Computed values

## CoCuAl3 (I4mm), +1% biaxial strain in the (001) plane
CHGNet 0.3.0 (machine-learned potential) results
volume per atom: 13.2 A^3/atom

## Ta3SnS6 (P6_3/mcm, no. 193), ε_biax = +1% in the (11-20) plane
SevenNet-0 (machine-learned potential) results
volume per atom: 22.0 A^3/atom

## CsCl-type SnSb (Pm-3m)
r2SCAN results
volume per atom: 26.9 A^3/atom
lab value: SnSb (Fm-3m): volume = 28.79 Å³/atom (diffraction)

## Mg4VN4 (P-43m, no. 215), ε_biax = -1.2% in the (110) plane
PET-OMat-S (machine-learned potential) results
volume per atom: 12.2 A^3/atom

## CdZnSeTe (I-4m2, no. 119)
Stillinger-Weber (force field) results
volume per atom: 28.0 A^3/atom

## In7GaP6As2 (Pm)
LDA results
volume per atom: 24.6 A^3/atom

## Ge2CO6 (C222)
MACE-MPA-0 (machine-learned potential) results
volume per atom: 13.4 A^3/atom

## CuZnO2 (P3m1)
MACE-MPA-0 (machine-learned potential) results
volume per atom: 12.1 A^3/atom

## 4H-carborundum (P6_3mc, no. 186), under uniaxial strain of -3% in the [0001] direction
GFN1-xTB (tight binding) results
volume per atom: 11.1 A^3/atom
lab value: unstrained SiC (R3m): volume = 10.35 Å³/atom (diffraction)

## VGe2 (I4/mmm), at 3 GPa
PBE results
volume per atom: 14.8 A^3/atom

## Ag5HgSbO6 (P-31c), -1.2% biaxial strain in the (11-20) plane
MACE-MPA-0 (machine-learned potential) results
volume per atom: 15.1 A^3/atom

## Ba4HgCdSn2 (R-3m)
SevenNet-0 (machine-learned potential) results
volume per atom: 38.4 A^3/atom

## Cr2P2VO8 (P21/c)
PBE+U results
volume per atom: 12.5 A^3/atom

## Nb4Zn3Al6Si3 (Pmm2)
PET-OMat-S (machine-learned potential) results
volume per atom: 15.5 A^3/atom

## cubic CsGeI3 (Pm-3m)
rVV10+SOC results
volume per atom: 42.2 A^3/atom
lab value: CsGeI3 (R3m): volume = 42.79 Å³/atom (293 K, diffraction)

## HfWN2 (P-6m2, no. 187)
r2SCAN results
volume per atom: 11.0 A^3/atom

## Hf3ZrS5Se3 (Cm, no. 8), ε_biax = +1% in the (100) plane
PBE+D3(BJ) results
volume per atom: 23.2 A^3/atom

## InCuO (P4_222, no. 93)
r2SCAN results
volume per atom: 17.7 A^3/atom

## CuO (copper monoxide) (P4_2/mmc, no. 131)
PBEsol results
volume per atom: 10.7 A^3/atom
lab value: CuO (C2/c): volume = 10.13 Å³/atom (diffraction)

## CsCl-type VMn
CHGNet 0.3.0 (machine-learned potential) results
volume per atom: 11.9 A^3/atom
lab value: volume = 12.19 Å³/atom (diffraction)

## Y2GeSiO7 (Cm, no. 8), ε_biax = +0.75% in the (010) plane
MACE-MPA-0 (machine-learned potential) results
volume per atom: 14.1 A^3/atom

## SnGeCO (R3m, no. 160)
PBE+D3(BJ) results
volume per atom: 15.1 A^3/atom

## Ta2Hf3Si (P6_3/mmc, no. 194)
PET-OMat-S (machine-learned potential) results
volume per atom: 20.1 A^3/atom

## CdHg4ZnSe6 (Cm, no. 8)
r2SCAN results
volume per atom: 28.2 A^3/atom

## orthorhombic indium(II) sulfide, ε_biax = -1.5% in the (001) plane
PBEsol results
volume per atom: 22.5 A^3/atom
lab value: unstrained InS (Pnnm): volume = 23.29 Å³/atom (diffraction)

## hexagonal cadmium(II) telluride
AM05 results
volume per atom: 35.2 A^3/atom
lab value: CdTe (F-43m): volume = 34.01 Å³/atom (diffraction)

## IrCu2Al3 (Fmm2, no. 42), pressure: 6 GPa
r2SCAN results
volume per atom: 13.2 A^3/atom

## Co3P2O9 (I4cm, no. 108)
PBE+U results
volume per atom: 13.2 A^3/atom

## MgSnO2 (P4/nmm, no. 129)
LDA results
volume per atom: 16.6 A^3/atom

## RuO2 (Pa-3), at 3 GPa
LAK results
volume per atom: 9.7 A^3/atom
lab value: RuO2 (P42/mnm) at ambient pressure: volume = 10.45 Å³/atom (diffraction)

## Au5Bi (R32), -0.8% uniaxial strain along [1-100]
PBE results
volume per atom: 20.1 A^3/atom

## Au (gold) (Fm-3m, no. 225)
revPBE results
volume per atom: 18.3 A^3/atom
lab value: volume = 16.96 Å³/atom (diffraction)